With DFT-LDA, we obtain for a thin (311)-oriented layer of Pd (thickness ~10 Å, Co replacing the outermost Pd atoms) a magnetic moment of 0.73 μB per atom.
With DFT (PBE), we obtain for the (0001) face of ilmenite-type NiTiO<sub>3</sub> (film 13.6 angstroms in thickness) (remark: not the ground state) a magnetic moment of 0.40 μB per atom.
Calculations on the (100) face of Fe<sub>4</sub>Co (#12) (film 11.4 angstroms in thickness) with DFT (PBEsol) yield a magnetic moment of 2.41 μB per atom.
Calculations on Heusler TiCo<sub>2</sub>Sn with DFT (PBE) yield a magnetic moment of 0.48 μB per atom. In experiments on it, the saturation moment per atom is 0.48 μB.
With HSEsol, we obtain for CoNiBr<sub>4</sub> (#12) a magnetic moment of 0.83 μB per atom.
With DFT (PBEsol), we obtain for a (0001) film of Co (about 12 Å thick) a magnetic moment of 1.67 μB per atom.
With DFT (PBE), we obtain for Hf6NbVN8 (P2/m) a magnetic moment of 0.06 μB per atom.
With DFT (PBEsol), we obtain for a thin (110)-oriented layer of Ni (thickness ~9 Å, Co replacing the outermost Ni atoms) a magnetic moment of 1.02 μB per atom.
With DFT (PBEsol), we obtain for the (001) face of CrB (#63) (film 14.5 angstroms in thickness) a magnetic moment of 0.13 μB per atom.
Calculations on the (111) face of L12 Pd<sub>3</sub>Fe (film 9.0 angstroms in thickness) with DFT (PBE) yield a magnetic moment of 1.06 μB per atom.
Calculations on the (11-20) face of Tl<sub>2</sub>VCS (#187) (film 3.4 angstroms in thickness) with DFT-LDA (remark: doubtful) yield a magnetic moment of 0.20 μB per atom.
Calculations on the (110) face of Fe<sub>3</sub>Si (#225) (film 5.9 angstroms in thickness) with DFT (PBEsol) yield a magnetic moment of 1.50 μB per atom.